With r²SCAN+rVV10, we obtain for the barium gallium carbide BaGa4C5 [No. 11] a volume of 15.8 Å³ per atom.
With r²SCAN, we obtain for the (101) face of NaSbN2 [No. 122] a work function of 4.43 eV.
With r²SCAN+rVV10, we obtain for the molybdenum nitride Mo3N4 [No. 60] a density of 7.56 g/cm³, an energy above competing phases of 10 meV/atom, a cohesive energy of 5.93 eV/atom and a states at Fermi level of 0.01 per eV per atom.
With r²SCAN+rVV10, we obtain for the scandium tin oxide Sc2SnO5 [No. 36] a net magnetic moment of 0.00 μB per atom.
With r²SCAN, we obtain for the titanium niobium sulfide TiNbS [No. 129] a formation energy of -1.03 eV per atom.
With r²SCAN, we obtain for Cu4Co5Se8 [P4/mmm] a bulk modulus of 56 GPa.
With derived from r²SCAN and from the RPA on formation and cohesion (on r²SCAN's orbitals), we obtain for TaVO4F2 [P1] a disagreement between the RPA's formation energy and the functional's of 0.22 eV per atom.
With r²SCAN, we obtain for the (12-1) face of Ni-Pt compound Ni13Pt2 [No. 2] a surface energy of 1.94 J/m².
Calculations on Ba2Mn3CuGe4 [P4/nmm] with r²SCAN yield a formation energy of -0.45 eV per atom.
Calculations on the manganese zinc arsenide MnZn2As2 [No. 166] with r²SCAN yield a volume of 18.6 Å³ per atom.
With r²SCAN+rVV10, we obtain for the lanthanum magnesium tin telluride La2MgSnTe6 [No. 194] a volume of 35.9 Å³ per atom.
With r²SCAN, we obtain for the lanthanum tantalum niobium nitride LaTa2NbN6 [No. 8] a theoretical band gap of 1.31 eV.
Calculations on the calcium cadmium selenide CaCdSe2 [No. 10] with r²SCAN yield a density of 4.71 g/cm³, an energy above competing phases of 107 meV/atom and a cohesive energy of 3.49 eV/atom.
As measured, CoO (Fm-3m) has a density of 6.47 g/cm³ (slightly cobalt-deficient Co1-xO). Calculations on the cobalt oxide CoO [No. 20] with r²SCAN+U yield a density of 6.41 g/cm³.
Calculations on the scandium cobalt silicide Sc2Co3Si [No. 194] with GGA-PBEsol yield a net magnetic moment of 0.00 μB per atom.
With SCAN, we obtain for CsSrH3 [Pm-3m] a net magnetic moment of 0.00 μB per atom.
With GGA-PBEsol, we obtain for the iron palladium antimonide Fe3PdSb4 [No. 194] (remark: the magnetic order is undecided) a net magnetic moment of 0.00 μB per atom.
Calculations on the Co-Be compound Co3Be [No. 123] with r²SCAN yield a largest atomic moment of 2.12 μB, a magnetisation of 1.45 T, a size of the spin polarisation at Fermi level of 52 % and a lead of parallel spins over the best other order of 8.9 meV per magnetic atom.
With r²SCAN, we obtain for BeZrSiO5 [No. 14] a volume of 10.1 Å³ per atom.
Calculations on the cadmium iridium oxide Cd3IrO6 [No. 167] with r²SCAN yield a largest atomic moment of 1.12 μB, a magnetisation of 0.00 T and a lead of parallel spins over the best other order of -63 meV per magnetic atom.
Calculations on the nickel gallium zirconium nitride NiGa2ZrN4 [No. 164] with r²SCAN yield a net magnetic moment of 0.02 μB per atom.
Experiment gives Mn5Ge3 (P63/mcm) an ordered moment of 2.6 μB (hexagonal D8_8 Mn5Si3-type, for Mn, magnetometry) and a saturation magnetisation of 1.24 T. With r²SCAN, we obtain for the manganese germanide Mn5Ge3 [No. 193] a largest atomic moment of 3.45 μB, a magnetisation of 1.60 T, a size of the spin polarisation at Fermi level of 8 % and a lead of parallel spins over the best other order of 14 meV per magnetic atom.
With rev-vdW-DF2, we obtain for the sodium tin selenide Na2Sn2Se3 [No. 15] a volume of 28.0 Å³ per atom.
Calculations on Fe2O2(OH) [No. 1] with r²SCAN+U+rVV10 yield a formation energy of -1.44 eV per atom.
Calculations on HfAsN3 [No. 12] with r²SCAN yield a theoretical least direct gap of 1.59 eV.
With r²SCANh, we obtain for chalcopyrite MgSiP2 [I-42d] a formation energy of -0.54 eV per atom.
With r²SCAN+U, we obtain for ZnNi2GeO5 [No. 12] a volume of 10.0 Å³ per atom.
Calculations on the Mo-Fe compound Mo3Fe [No. 223] with r²SCAN yield a volume of 14.8 Å³ per atom.
Calculations on AlGeBi [No. 9] with r²SCAN yield a formation energy of 0.06 eV per atom.
Calculations on Ir2AsO5 [No. 2] with r²SCAN+rVV10 yield a volume of 12.1 Å³ per atom.
Calculations on the Co-Rh compound Co2Rh [No. 139] with r²SCAN yield a bulk modulus of 217 GPa.
Calculations on Ti2SeS2 [No. 15] with r²SCAN+rVV10 yield a formation energy of -1.55 eV per atom.